| Formula | Space group | System | Method | Remark | Result | expt. |
|---|---|---|---|---|---|---|
| Co2NiRh | R-3m, no. 166 | - | MACE-MPA-0 (machine-learned potential) | - | lowest optical phonon at the zone centre (negative if imaginary) 91.06 cm⁻¹ | - |
| BHfN2Cl | I-4m2 | - | r2SCAN | - | volume 13.5 Å³ per atom | - |
| ordered Ga0.25Al0.75N | P-43m, no. 215 | - | PET-OMat-S (machine-learned potential) | - | Vickers hardness (empirical estimate) 18.04 GPa; longitudinal speed of sound in a polycrystal 9.376 km/s; transverse speed of sound in a polycrystal 5.516 km/s; elastic Debye temperature 820.2 K | - |
| ordered AlSe0.5S0.5 | R3m, no. 160 | - | LDA | - | electron effective mass 0.46 electron masses | - |
| HfSe2 | - | ultrathin sheet, in the unit cell of HfS2 | PET-OMAD-S (machine-learned potential) | without LO-TO splitting | highest zone-center phonon 231 cm⁻¹ | - |
| Mn2Ge2Se3Te | Pm | -1.6% uniaxial strain along [100] | rev-vdW-DF2 | - | density of states within about 0.2 eV of the Fermi level 0.288 states/eV per atom; spin polarisation near the Fermi level -16.57 %; largest spin moment on one atom 4.254 μB; energy relative to the unstrained cell 1.117 meV/atom; uniaxial stress, positive in tension -1.010 GPa | - |
| Co2FeGa | Cmmm, no. 65 | - | r2SCAN | - | volume 11.6 Å³ per atom | Co2FeGa (Fm-3m): volume = 11.80 Å³/atom (diffraction) |
| Cd3SeTe2 | I-4m2, no. 119 | -1.2% [100] uniaxial strain | bond-order (force field) | - | energy relative to the unstrained cell 0.702 meV/atom; uniaxial stress, positive in tension -0.616 GPa | - |
| ordered Na0.5Li2.5Bi | P3m1, no. 156 | in the unit cell of NaLi5Sb2 | GW (G₀W₀@PBE) | - | calculated smallest direct gap 1.323 eV | - |
| zinc blende InSb | F-43m, no. 216 | - | r2SCAN | - | shear modulus (Hill average) 22.41 GPa; Young's modulus (Hill average) 57.36 GPa; elastic constant C11 63.37 GPa; elastic constant C12 33.41 GPa; elastic constant C44 29.36 GPa; Poisson's ratio (Hill average) 0.280 | shear modulus = 23 GPa (isotropic average), Young's modulus = 61.9 GPa (zincblende, isotropic polycrystal average), C11 = 65.9 GPa (zincblende), C12 = 37 GPa (cubic, single crystal, 298 K, adiabatic), C44 = 30.27 GPa (zinc blende, 300 K), Poisson's ratio = 0.298 (isotropic average of measured elastic constants) |
| Mg4Te3S | Cm | - | AM05 | - | hole mass (harmonic mean over directions) 0.510 m_e | - |
| Ga5ScN6 | R3 | on the lattice of Ga5AlN6 | MACE-MPA-0 (machine-learned potential) | - | lowest optical phonon at the zone centre (negative if imaginary) 131.2 cm⁻¹ | - |
| Ag3Au3In2 | P-6m2, no. 187 | - | PET-OMat-S (machine-learned potential) | - | bulk modulus 89 GPa | - |
| O2Ti | Pnma, no. 62 | - | PBE | - | energy relative to the C2/m structure 12.43 meV/atom | - |
| Mo5B2Si | I4/mcm | - | PBEsol | - | volume 12.4 Å³ per atom | volume = 12.46 Å³/atom (diffraction) |
| NiPt | R-3m, no. 166 | -1% equibiaxial strain in (0001) | PBE | - | density of states within about 0.2 eV of the Fermi level 1.458 states/eV per atom; mean Fermi velocity 3.324 10⁵ m/s; spin polarisation near the Fermi level -66.77 %; largest spin moment on one atom 0.773 μB; mean in-plane stress, positive in tension -4.496 GPa | unstrained Ni0.5Pt0.5 (alloy, Fm-3m): ordered moment = 0.28 μB (for Ni, magnetic diffuse neutron scattering) |
| Co3NiSi8 | Cmmm, no. 65 | +1.5% [100] uniaxial strain | PBE | - | density of states within about 0.4 eV of the Fermi level 0.274 states/eV per atom; energy relative to the unstrained cell 1.843 meV/atom; uniaxial stress, positive in tension 3.034 GPa | - |
| Co6Fe3GeSi2 | P-3m1, no. 164 | - | AM05 | - | density of states within about 0.4 eV of the Fermi level 0.815 states/eV per atom; spin polarisation near the Fermi level -48.59 %; largest spin moment on one atom 2.703 μB | - |
| NbSe3Ta | P2_1/m, no. 11 | under 6 GPa pressure | PBE | - | lattice constant a 6.473 Å; lattice constant b 3.356 Å; lattice constant c 9.066 Å; density 8.855 g/cm³; mean distance to the nearest neighbour 2.561 Å; shortest distance from Se to its first shell of neighbours 2.517 Å | - |
| AlBi2O6Ti | P4/mmm, no. 123 | under 6 GPa pressure | r2SCAN | - | volume 11.2 Å³ per atom | - |
| Sb2ZnZr | R3m, no. 160 | - | PBE | - | density 5.134 g/cm³; mean distance to the nearest neighbour 2.735 Å; lattice constant a 4.503 Å; lattice constant c 22.11 Å; mean distance from the Zr site to its 4 nearest neighbours 2.837 Å | - |
| Sr2CrVO6 | P4/mmm | - | PET-OMat-S (machine-learned potential) | not the ground state | volume 11.9 Å³ per atom | - |
| HfIN | - | ultrathin sheet, biaxial in-plane strain ε = +2% | rSCAN | - | ionization energy 5.56 eV | - |
| Fe2Ni2N | P4/mmm | -1.2% biaxial strain in the (001) plane | MACE-MPA-0 (machine-learned potential) | - | volume 10.3 Å³ per atom | - |